First-principles data

Calculations on KLuS2 (space group R-3m) with PBE yield an elastic stiffness constant C$_{33}$ of 79.79 GPa and an elastic stiffness constant C$_{44}$ of 26.93 GPa.
With PBEsol, we obtain for LiMg$_{7}$ (space group P$\bar{6}$m2, No. 187) ((0001) in-plane biaxial strain of +1%, no out-of-plane cell relaxation) a mean nearest-neighbor separation of 3.127 Å, a shortest center-to-vertex distance in the Li coordination polyhedron of 3.119 Å and a longest center-to-vertex distance in the Li coordination polyhedron of 3.202 Å.
Measurements on unstrained Nb3Pt (Pm-3n) find a volume of 17.13 Å³/atom (diffraction). With PET-OMat-S (machine-learned potential), we obtain for Cr3Si-type Nb$_{3}$Pt (-1% equibiaxial strain in (001)) an average volume per atom of 17 Å³ per atom.
Calculations on a sheet of MoSSe with PBEsol yield an a-axis length of 3.202 Å, a mean nearest-neighbor separation of 2.435 Å, a separation of the outermost nuclei along the surface normal of 3.224 Å, a shortest center-to-vertex distance in the Mo coordination polyhedron of 2.397 Å and a longest center-to-vertex distance in the Mo coordination polyhedron of 2.511 Å.
Calculations on SnSi$_{3}$C$_{2}$Ge$_{2}$ (space group Amm2, No. 38) (external pressure of 1.5 GPa) with SCAN yield an electronic density of states near the Fermi level (within about 0.2 eV) of 0.202 states/eV per atom.
Calculations on HfPtS$_{4}$ (space group P2/m, No. 10) (+1.5% equibiaxial strain in (100)) with HSE06@PBE yield a calculated bandgap of 1.4 eV.
Calculations on Ta3Mo5 (space group Pmmm) (+3% biaxial strain in the (010) plane) with PBEsol yield an electronic density of states near the Fermi level (within about 0.2 eV) of 0.581 states/eV per atom, a strain energy E$_{s}$ of 30.23 meV/atom and a ⟨σ$_{∥}$⟩ (tension positive) of 9.798 GPa.
With HSE06@PBE, we obtain for alpha-Ge$_{3}$N$_{4}$ ((0001) in-plane biaxial strain of +1%, no out-of-plane cell relaxation) a calculated bandgap of 3.7 eV.
Calculations on KAu$_{3}$O$_{2}$ (space group P$\bar{3}$m1, No. 164) (in the RbAu$_{3}$O$_{2}$ lattice) with MACE-MPA-0 (machine-learned potential) yield a lowest optical phonon frequency at Γ (imaginary shown as negative) of 36.55 1/cm.
In the lab, VN (NaCl type, Fm-3m) shows a shear modulus of 142 GPa. In the lab, VN (cubic, Fm-3m) shows a Young's modulus of 380 GPa (298 K). With PBE, we obtain for WC-type VN an average Fermi velocity of 2.424 10⁵ m/s, a modulus of rigidity (Hill average) of 258.6 GPa, a Young's modulus E in the Hill approximation of 616.1 GPa, an elastic stiffness constant C$_{11}$ of 620.0 GPa, an elastic stiffness constant C$_{12}$ of 187.2 GPa and an elastic stiffness constant C$_{13}$ of 127.0 GPa.
Calculations on NbWV$_{2}$O$_{8}$ (space group P2/m, No. 10) (-1.5% [100] uniaxial strain) with PBE yield a total magnetic moment per atom of 0.3 μ_B/atom.
With PBEsol, we obtain for SnZnO$_{2}$ (space group R$\bar{3}$m, No. 166) (external pressure of 12 GPa) an average volume per atom of 12 Å³ per atom.
With SevenNet-l3i5 (machine-learned potential), we obtain for FePtNi2 (space group Pmm2) a modulus of rigidity (Hill average) of 72.18 GPa, a Young's modulus E in the Hill approximation of 191.3 GPa, a Poisson's ratio (Hill) of 0.325, a polycrystalline longitudinal elastic wave velocity v$_{l}$ of 4.766 km/s, an aggregate shear-wave velocity V$_{S}$ of 2.426 km/s and a Debye temperature Θ$_{D}$ from the average sound velocity of 349.1 K.
Calculations on TmLa (space group P$\bar{6}$m2, No. 187) with PBE yield an average volume per atom of 36 Å³ per atom.
With LDA (VWN), we obtain for ZrTi$_{3}$Si$_{4}$ (space group Pm, No. 6) an electronic density of states near the Fermi level (within about 0.2 eV) of 0.318 states/eV per atom.
Calculations on TiPt$_{7}$Si$_{5}$Ge$_{3}$ (space group Pm, No. 6) (+2.25% [100] uniaxial strain) with PBEsol yield an average lateral strain of -0.802 %.
In the lab, Ni3TeO6 (R3) shows an optical gap of 2.6 eV (roughly, the onset of strong interband transitions, at 4.2 and 300 K, from optical transmittance, on a single crystal). Calculations on Ni$_{3}$TeO$_{6}$ (space group R3, No. 146) ((0001) in-plane biaxial strain of -3%, no out-of-plane cell relaxation) with r²SCAN yield a calculated bandgap of 1.8 eV.
With optB86b-vdW+U, we obtain for Ba$_{2}$MnCdO$_{4}$ (space group P4/mmm, No. 123) (+2.4% equibiaxial strain in (001)) a total magnetic moment per atom of 0.0 μ_B/atom.
Calculations on W$_{2}$SSe$_{3}$ (space group P$\bar{6}$m2, No. 187) with PBE+D3(BJ) yield an energy relative to the ordered P3m1 structure of 1.046 meV/atom.
Calculations on Sn$_{3}$Bi$_{2}$ (space group Pn$\bar{3}$m, No. 224) (under uniaxial strain of +4.5% in the [111] direction, other dimensions fixed) with PBE yield a mean nearest-neighbor separation of 3.213 Å, a shortest center-to-vertex distance in the Bi coordination polyhedron of 3.211 Å and a longest center-to-vertex distance in the Bi coordination polyhedron of 3.234 Å.
With vdW-DF2, we obtain for CoZrH$_{3}$ (space group Cmcm, No. 63) (ferromagnetic) (remark: doubtful) a total magnetic moment per atom of 0.2 μ_B/atom.
With SevenNet-l3i5 (machine-learned potential), we obtain for Ga6AlN7 (space group C2/m) a formation energy per atom of -0.2 eV/atom.
Calculations on NaLiS$_{2}$ (space group P6$_{3}$/mmc, No. 194) (+3% equibiaxial strain in (0001)) with PBEsol yield an a-axis length of 4.257 Å, a c-axis length of 10.18 Å, a calculated density of 1.955 g/cm³, a mean nearest-neighbor separation of 2.452 Å, a shortest center-to-vertex distance in the Li coordination polyhedron of 2.679 Å and a longest center-to-vertex distance in the Li coordination polyhedron of 2.679 Å.
With LDA+SOC, we obtain for HfZrS2Se2 (space group P3m1) (+2.4% biaxial strain in the (0001) plane, other dimensions held) a directionally averaged hole effective mass (harmonic mean) of 0.450 m_e, a strain energy E$_{s}$ of 12.35 meV/atom and a ⟨σ$_{∥}$⟩ (tension positive) of 3.526 GPa.
Calculations on NbGeO$_{4}$ (space group Cmmm, No. 65) with PBE yield a formation energy per atom of -2.1 eV/atom.
In the lab, GaSe (P63/mmc) shows a volume of 24.13 Å³/atom (diffraction). With LDA, we obtain for β-GaSe (space group P63/mmc) an average volume per atom of 24 Å³ per atom.
With PBEsol, we obtain for ScAl$_{3}$O$_{6}$ (space group R3, No. 146) (+2.4% [0001] uniaxial strain) an a-axis length of 4.895 Å, a c-axis length of 13.54 Å, a calculated density of 3.934 g/cm³, a mean nearest-neighbor separation of 1.891 Å, a shortest center-to-vertex distance in the Al coordination polyhedron of 1.866 Å and a longest center-to-vertex distance in the Al coordination polyhedron of 2.025 Å.
Calculations on VMoSSeTe2 (space group P3m1) (at 1.5 GPa) with PBE+D3(BJ) yield an a-axis length of 3.342 Å, a c-axis length of 25.20 Å, a calculated density of 6.992 g/cm³, a mean nearest-neighbor separation of 2.519 Å, a shortest center-to-vertex distance in the Mo coordination polyhedron of 2.416 Å and a longest center-to-vertex distance in the Mo coordination polyhedron of 2.713 Å.
In experiments on TiO2 (anatase, I41/amd), the electron mass is 1 m_e (single crystal). With PBE, we obtain for fluorite TiO2 (space group Fm-3m) a conduction-band effective mass of 0.74 m_e.
Calculations on TiTaO$_{4}$ (space group P$\bar{4}$m2, No. 115) with PBEsol yield an average volume per atom of 10 Å³ per atom.
Calculations on Fe$_{2}$PdNiB$_{4}$ (space group Pm, No. 6) with LDA yield an average distance from the Pd site to its 7 nearest neighbors of 2.216 Å.
With PET-OMat-S (machine-learned potential), we obtain for ZrSn$_{3}$S$_{8}$ (space group R$\bar{3}$m, No. 166) (-0.8% [0001] uniaxial strain) a strain energy E$_{s}$ of 0.352 meV/atom and a uniaxial stress σ (positive in tension) of -0.574 GPa.